First-principles data

At the r2SCAN+rVV10 level, Ag2SeSnTe2 [Cmc21] shows a calculated VBM–CBM gap of 0.15 eV.
At the the study of a defect (r2SCAN, against HSE06's band edges) level, a Ni-on-In substitution (Ni_In) in orthorhombic AgInS2 shows an energy of formation of the defect with the Fermi energy at the gap centre, in the growth limit that favours it of 0.86 eV.
At the r2SCANh level, BeMg16S8Se16Zn7 [Pm] shows an E_form of -1.35 eV atom⁻¹.
According to r2SCAN, the (0001) surface of ordered Sc4.5Al1.5N [P-3m1] has an electron work function of 3.84 eV.
According to the study of doping limits (r2SCAN, against HSE06's band edges), BaBiCaO6Pr [P-1] has a CBM energy minus n-type Fermi-level pinning energy of 1.45 eV.
According to r2SCAN+U, manganosite (MnO) has a volume per atom of 11.0 A^3/atom. Measurements on MnO (Fm-3m) find a volume of 10.97 Å³/atom (diffraction).
According to r2SCAN, the (20-1) surface of Nb2Ni7 [C2/m] (NSP calculation) has a surface energy γ of 2.47 J m-2.
According to r2SCAN, thortveitite-type In2Ge2O7 [C2/m] has a ρ_calc of 5.64 g/cc, an energy relative to competing phases of 12 meV/atom and a crystal binding energy relative to isolated atoms of 4.75 eV atom⁻¹.
According to G₀W₀@r2SCAN, with spin-orbit coupling where it matters, at 300 K, BaTe2 [I4/mcm] (start: r²SCAN, carriers: electrons) has a conduction-band density of states mass from G₀W₀ of 1.82 m₀.
According to r2SCAN, HfPtZn2 [Cmcm] has an E_surf for the lowest-energy termination of the most easily formed face of 1.21 J m-2.
At the r2SCAN level, the (310) surface of Nb8Ta [I4/mmm] shows a surface energy γ of 2.45 J m-2.
At the r2SCAN level, orthorhombic GdO3Sc shows an orientationally averaged coefficient of linear thermal expansion αL at 300 K from fully quasiharmonic r²SCAN calculations of 7.9 ppm/°C and a fraction of the positive contribution to thermal expansion canceled by modes with negative Grüneisen parameters at 300 K (r2SCAN) of 0.00 %. When it is measured, the linear thermal expansion coefficient is 10.9 10⁻⁶/K (orthorhombic perovskite, single crystal).
According to r2SCAN, AlZr3 [P63/mmc] has a ρ_calc of 5.92 g/cc, an energy relative to competing phases of 9 meV/atom, a crystal binding energy relative to isolated atoms of 5.47 eV atom⁻¹ and an electronic DOS g(EF) of 0.60 per eV per atom. Measurements on AlZr3 (Pm-3m) find a density of 5.971 g/cm³ (X-ray density).
According to HSE06, Ca47NiO16Sn16 [Fmm2] has a calculated VBM–CBM gap of 0.00 eV.
According to r2SCAN, Al5Cu5Pb2 [Cmmm] has a ρ_calc of 7.08 g/cc, an energy relative to competing phases of 274 meV/atom, a crystal binding energy relative to isolated atoms of 3.51 eV atom⁻¹ and an electronic DOS g(EF) of 0.35 per eV per atom.
At the HSE06 level, CaCl4Cs2 [I4/mmm] shows a calculated minimum direct band gap of 6.53 eV.